Computed values

HSE06 run on CrIr₂ (Cm) finished: DOS within ~0.2 eV of EF = 0.552 states/eV per atom
SCAN run on Fe₃GaSn₂ (P6/mmm) (remark: not the ground state) finished: mean atomic volume = 17 Å3/atom
HSE06+D3 run on carbon dioxide (Pnma), pressurized to 1 GPa (remark: without LO-TO splitting) finished: highest-frequency Γ mode without LO–TO splitting = 2486 cm-1; vs observed: CO2 (alpha-CO2 (cubic), Pa-3): highest zone-centre phonon 2344 cm⁻¹ (film, 65 K, infrared transmission spectroscopy)
HSE06 run on La₄O₁₀TiZr (Amm2) finished: calculated Eg (direct) = 4.842 eV, median optical excitation energy = 9.730 eV
HSE06 run on As₅B₆Sb (Pm), under biaxial strain of -1% in the (100) plane finished: electron band mass = 0.28 m_e
r²SCAN run on Al4BN4Sb (R3m), at 1 GPa finished: lattice constant a = 2.998 Å, c = 47.65 Å, volumetric mass density = 3.982 g cm⁻³, mean nearest-neighbour (NN) spacing = 1.872 Å, d_avg (Sb site to first-shell neighbours) = 2.712 Å
optB88-vdW run on SSe₇Ta₂Ti₂ (P3m1), lattice fixed to that of Hf₂Ta₂SSe₇ finished: DOS within ~0.4 eV of EF = 0.506 states/eV per atom
HSE06 run on K2ZrF6 (P-62m), on the lattice of K2UF6 finished: calculated Eg (direct) = 8.731 eV
r2SCAN+SOC run on Co6LiZnGa4 (I4/mmm), +1% biaxial strain in the (100) plane, other dimensions held finished: DOS within ~0.4 eV of EF = 0.674 states/eV per atom
PBEsol run on monoclinic ZrO2 (P21/c), +4.5% shear strain between [010] and [100] (remark: doubtful) finished: reciprocal of the direction-averaged inverse hole effective mass = 2.862 m_e
PBEsol run on TaV₁₅ (Cmmm) finished: DOS within ~0.4 eV of EF = 1.598 states/eV per atom
PBEsol run on Al₂NZr (Cmmm) (remark: doubtful) finished: mean Fermi velocity ⟨vF⟩ = 4.736 10⁵ m/s
PBEsol run on Sc3Ga (I4/mmm) finished: mean atomic volume = 20 Å3/atom
AM05 run on IrRu₃W₄ (Fmm2) finished: DOS within ~0.2 eV of EF = 0.975 states/eV per atom
r²SCAN run on Fe₂NiSi (P4/mmm) finished: mean atomic volume = 11 Å3/atom
N12 run on AgAuK₂P₂Rb₂ (Pm) finished: calculated Eg (direct) = 1.176 eV
PET-OMat-S (machine-learned potential) run on Fe₂MnNi (P4/mmm) finished: ΔHf = 0.0 eV/atom
OFR2 run on Cr4Sn (I4/m) finished: ΔHf = 0.2 eV/atom
HSE06 run on NaMnVF6 (P312) finished: largest local spin magnetic moment μ_spin = 4.646 μ_B
DD-PBE0 run on gallium dibromide (C2/m) finished: absorption edge at α = 10 μm⁻¹ = 4.442 eV, optical reflectivity at a wavelength of 589 nm = 11.04 %, n at 589 nm = 1.995, k (589 nm) = 0.000, n at 193 nm = 2.405, k (193 nm) = 0.660
r²SCAN run on Ca₂InLaSi (I4mm), under biaxial strain of -1.5% in the (001) plane finished: lattice constant a = 4.601 Å, c = 13.72 Å, volumetric mass density = 4.138 g cm⁻³, mean nearest-neighbour (NN) spacing = 2.948 Å, d_min(In–first shell) = 2.616 Å, maximum first-shell bond length around indium = 2.616 Å
rVV10 run on BiPZn (P3m1) finished: ΔHf = 0.1 eV/atom
HSEsol run on CuFe₂Ni₂Ru (C2), ↑↑↓ spin order finished: calculated band gap = 0.0 eV
MACE-MPA-0 (machine-learned potential) run on Mn4PtPd2Ni3 (P4mm) finished: ΔHf = -0.1 eV/atom